Simulation summary

1. SrCu2SiS4 [I-4]: r2SCAN calculated band gap 1.72 eV; vs experimental value: SrCu2SiS4 (P3121): band gap = 3.04 eV (powder, 295 K, diffuse reflectance)